{"compound": "tetragonal NbKO3", "system": "+1% strain applied along the [100] axis", "method": "GGA-PBEsol", "calculated direct band gap [eV]": 2.380}
{"compound": "BiSbTe3", "system": "2D sheet", "method": "DFT-LDA", "E_vac − E_CBM [eV]": 4.54}
{"compound": "BaAl2HfO6", "space_group": "P4/mmm", "method": "r²SCAN", "direction-averaged hole mass mh (harmonic mean) [m₀]": 2.012}
{"compound": "MnGa2PbO6", "space_group": "P-6m2", "method": "GGA-PBE", "electronic DOS in a window of about ±0.2 eV centered on the Fermi energy [states/eV per atom]": 0.140, "spin polarisation near the Fermi level [%]": 8.87, "maximum spin magnetic moment on a single atom [μ_B]": 3.105}
{"compound": "rubidium copper scandium nitride RbCuScN2", "space_group": "P-4m2", "system": "+3% strain applied along the [100] axis", "method": "GGA-PBE", "mean atomic volume [Å³/atom]": 19.3}
{"compound": "lead tin oxide PbSn3O8", "space_group": "Cmmm", "method": "LAK", "direction-averaged hole mass mh (harmonic mean) [m₀]": 1.582}
{"compound": "ZrHfO4", "space_group": "P-4m2", "method": "GGA-PBEsol", "volumetric mass density [g/cm3]": 8.440, "average distance from each atom to its closest neighbor [Å]": 2.067, "cell length a [Å]": 3.569, "cell length c [Å]": 5.154, "average Hf-site bond length (4 nearest neighbors) [Å]": 2.061}
{"compound": "TaNbC2", "space_group": "R-3m", "system": "+1% uniaxial strain along [11-20]", "method": "PET-OMat-S (machine-learned potential)", "mean atomic volume [Å³/atom]": 11.4}
{"compound": "ordered Cd0.5Zn0.5S", "space_group": "P3m1", "system": "(10-10) in-plane biaxial strain of +1.2%", "method": "r²SCAN", "direction-averaged hole mass mh (harmonic mean) [m₀]": 0.576, "elastic strain energy [meV per atom]": 2.027, "half-trace of the in-plane stress tensor (compression negative) [GPa]": 1.310}
{"compound": "TaNbMo3 intermetallic", "space_group": "Cm", "system": "-2% strain applied along the [010] axis", "method": "GGA-PBEsol", "maximum first-shell Ta–neighbour separation r_max [Å]": 3.227, "mean transverse strain ε_trans [%]": 0.574}
{"compound": "cesium lithium indium chloride Cs2LiInCl6", "space_group": "R-3m", "system": "(0001) in-plane biaxial strain of -0.8%", "method": "PET-OMAD-S+D3(BJ) (machine-learned potential)", "elastic strain energy [meV per atom]": 0.532, "half-trace of the in-plane stress tensor (compression negative) [GPa]": -0.424}
{"compound": "cubic diamond (C)", "system": "(001) in-plane biaxial strain of +1%", "method": "GGA-PBE", "remark": "without LO-TO splitting", "maximum zone-center phonon frequency (no LO-TO splitting) [cm-1]": 1275, "measured": "unstrained C (diamond, Fd-3m): highest zone-centre phonon 1332 cm⁻¹ (single crystal, T2g, Raman)"}
{"compound": "trigonal Se", "system": "at 2 gigapascals", "method": "r2SCAN+D3(BJ)", "calculated bandgap [eV]": 0.77, "measured": "Se (P3121) at ambient pressure: band gap 1.79 eV"}
{"compound": "Li2AlGa2As", "space_group": "P3m1", "system": "-1.5% biaxial strain in the (10-10) plane", "method": "GGA-PBEsol", "mean atomic volume [Å³/atom]": 17.6}
{"compound": "ScNbSi2", "space_group": "Pmc21", "system": "-1.5% biaxial strain in the (001) plane", "method": "DFT-LDA", "electronic DOS in a window of about ±0.2 eV centered on the Fermi energy [states/eV per atom]": 0.270}
{"compound": "indium aluminum phosphide In6AlP7", "space_group": "I-4m2", "method": "PET-OMAD-S (machine-learned potential)", "E_form [eV atom⁻¹]": -0.25}
{"compound": "CdGeAs2", "space_group": "Amm2", "system": "(001) in-plane biaxial strain of +2%", "method": "GGA-PBE", "electronic DOS in a window of about ±0.4 eV centered on the Fermi energy [states/eV per atom]": 0.305, "elastic strain energy [meV per atom]": 3.643, "half-trace of the in-plane stress tensor (compression negative) [GPa]": 1.057}
{"compound": "Fe3CoNi8 intermetallic", "space_group": "Pmmm", "method": "SevenNet-l3i5 (machine-learned potential)", "isotropic shear modulus μ (Hill approximation) [GPa]": 84.17, "E_Hill [GPa]": 221.0, "ν (Hill average)": 0.313, "polycrystalline longitudinal sound velocity [km/s]": 5.946, "shear sound speed (polycrystalline) [km/s]": 3.105, "ΘD (elastic) [K]": 464.6}
{"compound": "Fe2Ta4S5Se5", "space_group": "Cm", "system": "no spin", "method": "r2SCAN+rVV10", "electronic DOS in a window of about ±0.4 eV centered on the Fermi energy [states/eV per atom]": 0.376}
{"compound": "magnesium cadmium zinc oxide MgCd2ZnO4", "space_group": "Pm", "method": "GGA-PBEsol", "mean atomic volume [Å³/atom]": 13.8}
{"compound": "Ni4AgCuSn2 intermetallic", "space_group": "Pm", "method": "GGA-PBEsol", "E_form [eV atom⁻¹]": -0.08}
{"compound": "ordered PbS0.5Se0.5", "space_group": "R-3m", "system": "(11-20) in-plane biaxial strain of +1%", "method": "HSE", "calculated bandgap [eV]": 0.88, "measured": "unstrained PbS0.5Se0.5 (alloy, Fm-3m): band gap 0.33 eV (300 K)"}
{"compound": "cobalt boride CoB", "space_group": "Pnma", "system": "-1% strain applied along the [100] axis", "method": "PET-OMAD-S (machine-learned potential)", "mean atomic volume [Å³/atom]": 7.5, "measured": "unstrained CoB (Pnma): volume 7.86 Å³/atom (diffraction)"}
{"compound": "hafnium titanium vanadium oxide HfTiV2O8", "space_group": "Cmm2", "method": "GGA-PBE", "remark": "doubtful: the average over energy may be far from the value at the Fermi level itself, and can even change the other way", "spin polarisation near the Fermi level [%]": 94.36}
{"compound": "cobalt palladium silicide CoPdSi2", "space_group": "P2_1", "method": "DFT-LDA", "E_form [eV atom⁻¹]": -0.54}
{"compound": "CsCl-type CaTe", "method": "mBJ", "remark": "doubtful", "calculated bandgap [eV]": 0.00, "measured": "CaTe (Fm-3m): optical gap 4.1 eV"}
{"compound": "aluminum telluride Al4Te3", "space_group": "R-3m", "method": "DFT-LDA", "calculated bandgap [eV]": 0.00}
{"compound": "Ag2LaNdO4", "space_group": "I-4m2", "method": "GGA-PBEsol", "calculated bandgap [eV]": 0.00}
{"compound": "CdI2-type SnSe2", "method": "GW (G₀W₀@PBE)", "calculated bandgap [eV]": 0.84, "measured": "band gap 0.97 eV (trigonal, indirect)"}
{"compound": "Mo2W2GeSi7", "space_group": "P4mm", "system": "(001) in-plane biaxial strain of -2.4%", "method": "r²SCAN", "electronic DOS in a window of about ±0.4 eV centered on the Fermi energy [states/eV per atom]": 0.111, "elastic strain energy [meV per atom]": 26.05, "half-trace of the in-plane stress tensor (compression negative) [GPa]": -13.13}
{"compound": "indium scandium aluminum nitride InScAl2N4", "space_group": "P3m1", "system": "(10-10) in-plane biaxial strain of +1%", "method": "rVV10", "mean atomic volume [Å³/atom]": 13.2}
{"compound": "infinite-layer CuCaO2", "method": "r²SCAN", "mean atomic volume [Å³/atom]": 11.6}